{"formula": "Heusler GaFe2Ti", "xc": "r²SCAN", "remark": "doubtful", "net magnetic moment μ [Bohr magnetons per atom]": 0.9}
{"formula": "VRb2F4", "sg": "I4/mmm", "case": "parallel magnetic moments", "xc": "HLE17", "net magnetic moment μ [Bohr magnetons per atom]": 0.4}
{"formula": "CuCo5", "sg": "P2/m", "case": "(010) biaxial strain, ε∥ = +3%, ε⊥ = 0", "xc": "TPSS", "net magnetic moment μ [Bohr magnetons per atom]": 1.4}
{"formula": "GaRu2Mn", "sg": "R-3m", "case": "(10-10) plane strained biaxially by +1.5%", "xc": "HSE06", "net magnetic moment μ [Bohr magnetons per atom]": 0.0}
{"formula": "EuC2 (europium dicarbide)", "sg": "C2/c", "xc": "r²SCAN", "net magnetic moment μ [Bohr magnetons per atom]": 2.3, "lab value": "EuC2 (I4/mmm): saturation moment per atom = 2.333 μB (magnetization)"}
{"formula": "AlRuCo3Ti3", "sg": "C2221", "xc": "BEEF-vdW", "net magnetic moment μ [Bohr magnetons per atom]": 0.2}
{"formula": "CoPd2PtNi4", "sg": "P4/mmm", "xc": "PBEsol", "net magnetic moment μ [Bohr magnetons per atom]": 0.7}
{"formula": "C10H22MnN4O16P4", "sg": "P-1", "xc": "SOGGA", "net magnetic moment μ [Bohr magnetons per atom]": 0.1}
{"formula": "A-type gadolinium(III) oxide", "xc": "SOGGA11", "net magnetic moment μ [Bohr magnetons per atom]": 2.8}
{"formula": "MnPt2Fe", "sg": "Pmmm", "xc": "HISS", "remark": "not the ground state; doubtful: the cell isn't fully relaxed", "net magnetic moment μ [Bohr magnetons per atom]": 2.1}
{"formula": "orthorhombic perovskite VScO3", "case": "+0.5% [010] uniaxial strain", "xc": "r²SCAN", "net magnetic moment μ [Bohr magnetons per atom]": 0.4}
{"formula": "Co3Mn", "sg": "P63/mmc", "case": "(0001) plane strained biaxially by -2%", "xc": "BEEF-vdW", "net magnetic moment μ [Bohr magnetons per atom]": 0.5, "lab value": "unstrained Co0.75Mn0.25 (alloy, Fm-3m): saturation moment per atom = 0.5 μB (magnetisation)"}
{"formula": "Mn2Ag2NiO6", "sg": "R-3", "xc": "r²SCAN", "remark": "not the ground state", "net magnetic moment μ [Bohr magnetons per atom]": 0.7}
{"formula": "Ni2PdPtMn2", "sg": "P4/mmm", "case": "P = 4 GPa", "xc": "MGGAC", "net magnetic moment μ [Bohr magnetons per atom]": 1.7}
{"formula": "CrWSi4C6", "sg": "P3m1", "case": "(0001) plane strained biaxially by +2.4%", "xc": "PBEsol", "net magnetic moment μ [Bohr magnetons per atom]": 0.2}
{"formula": "Pt9MnZr2", "sg": "P4/mmm", "xc": "AM05", "net magnetic moment μ [Bohr magnetons per atom]": 0.4}
{"formula": "NiCuF6", "sg": "R-3", "xc": "LDA", "net magnetic moment μ [Bohr magnetons per atom]": 0.1}
{"formula": "CuS2O7", "sg": "P-1", "xc": "mBJ", "net magnetic moment μ [Bohr magnetons per atom]": 0.1}
{"formula": "KFeSe2", "sg": "C2/c", "case": "-1.5% biaxial strain in the (001) plane", "xc": "r²SCAN", "net magnetic moment μ [Bohr magnetons per atom]": 0.0}
{"formula": "CoMo2Ti", "sg": "Imm2", "case": "+−+− spin arrangement", "xc": "LDA", "net magnetic moment μ [Bohr magnetons per atom]": 0.0}
{"formula": "CoIrScSi", "sg": "F-43m", "xc": "PBEsol+SOC", "net magnetic moment μ [Bohr magnetons per atom]": 0.2}
{"formula": "LaTiSc2O6", "sg": "R3", "xc": "r²SCAN+rVV10", "net magnetic moment μ [Bohr magnetons per atom]": 0.1}
{"formula": "NiPt2Fe4Mn", "sg": "P2/m", "case": "P2/m ordering", "xc": "r²SCAN", "net magnetic moment μ [Bohr magnetons per atom]": 2.2}
{"formula": "GaCo6MgC2", "sg": "Fm-3m", "case": "magnetic ordering: ferromagnetic", "xc": "r²SCAN-L", "net magnetic moment μ [Bohr magnetons per atom]": 0.1}
{"formula": "Al6ZnMgEu2", "sg": "C222", "xc": "HISS", "net magnetic moment μ [Bohr magnetons per atom]": 1.4}
{"formula": "AlVNb2O8", "sg": "Cm", "case": "spins ferromagnetic", "xc": "mBJ", "net magnetic moment μ [Bohr magnetons per atom]": 0.2}
{"formula": "NiRe2O8 (nickel(II) perrhenate)", "sg": "P-3", "case": "120° spin spiral", "xc": "rev-vdW-DF2", "net magnetic moment μ [Bohr magnetons per atom]": 0.0}
{"formula": "Mn2Li14O9", "sg": "P-3", "case": "(0001) biaxial strain, ε∥ = +3%, ε⊥ = 0", "xc": "HISS", "net magnetic moment μ [Bohr magnetons per atom]": 0.4}
{"formula": "CoIrScGe", "sg": "F-43m", "xc": "WC", "net magnetic moment μ [Bohr magnetons per atom]": 0.3}
{"formula": "CoRhSr2N", "sg": "P4/mmm", "xc": "HSE06", "net magnetic moment μ [Bohr magnetons per atom]": 0.4}
{"formula": "InZn2MnN", "sg": "P4/mmm", "xc": "MS-B86bl", "net magnetic moment μ [Bohr magnetons per atom]": 0.7}
{"formula": "MnCoBi3", "sg": "Cmmm", "case": "+5.4% shear strain between [001] and [010]", "xc": "AM05", "net magnetic moment μ [Bohr magnetons per atom]": 0.8}